Task: estimate the DFT (r2SCAN) result for Cu2Al3 (P-3m1, no. 164).
Answer: ρ(300 K) 7 μΩ·cm

Task: estimate the DFT-PBEsol result for lead(IV) oxide (PbO2) (Pnnm, no. 58) (at a pressure of 4.5 GPa).
Answer: softest optical mode frequency at q = 0 (negative if unstable) 86.95 cm-1

Task: estimate the HISS result for LaLuIr4B4N2 (Cmmm, no. 65).
Answer: V/N 12 Å³ per atom

Q: What does revTPSS give for Re4CoNiSn6 (Immm)?
A: The density of electronic states g(E) within roughly 0.4 eV on either side of the Fermi level is 0.655 states/eV per atom.

Task: estimate the DD-r2SCANH result for BaMg2P2O8 (P-3).
Answer: calculated minimum direct band gap 9.063 eV

Q: What does DFT (r2SCAN) give for CaNiZn4 (P-6m2, no. 187)?
A: The ρ(300 K) is 17 μΩ·cm.

Q: What does MACE-MPA-0 (machine-learned potential) give for AlSbO3 (R3m, no. 160)?
A: The V/N is 12 Å³ per atom.

Q: What does DFT (LDA) give for Cd2ZnSeTe2 (I-4m2, no. 119) (shear strain of +3.6% between the [001] and [100] directions) (remark: without LO-TO splitting)?
A: The highest optical phonon frequency at Γ is 191 cm-1.

Task: estimate the DFT (LDA) result for NbRuN2 (Pmc21, no. 26) (remark: doubtful: it includes the strain energy of another functional's geometry).
Answer: ΔEf -0.8 eV atom⁻¹

Q: What does DFT-PBEsol give for K3H3BrCl2I3 (P1, no. 1)?
A: The compression modulus is 6 GPa.

Task: estimate the hybrid DFT (HSE06) result for TiCuZnGa (Pmmm) (on the lattice of TiAuZnGa) (remark: doubtful: the k-mesh, or the interpolation on it, may be too coarse).
Answer: density of electronic states g(E) within roughly 0.2 eV on either side of the Fermi level 0.531 states/eV per atom and mean magnitude of the group velocity on the Fermi surface 4.759 10⁵ m/s

Measurements on unstrained Y2AlSi2 (Immm) find a volume of 20.17 Å³/atom (diffraction).
Q: What does PET-OMAD-S (machine-learned potential) give for Y2AlSi2 (Immm, no. 71) (+0.5% equibiaxial strain in (001))?
A: The V/N is 20 Å³ per atom.

Task: estimate the DFT-PBEsol result for Ta2Nb4C3 (P-3m1, no. 164).
Answer: compression modulus 245 GPa

Q: What does MACE-MPA-0 (machine-learned potential) give for YIrGa5 (P4/mmm, no. 123)?
A: The compression modulus is 85 GPa.

Task: estimate the PET-OMAD-S (machine-learned potential) result for Mg2CuAgSb2 (P-4m2, no. 115).
Answer: aggregate shear-wave velocity VS 2.054 km/s and elastic-constant Debye temperature TD 248.4 K

Q: What does SOGGA give for KAlS2 (R-3m, no. 166) (remark: without LO-TO splitting)?
A: The highest optical phonon frequency at Γ is 426 cm-1.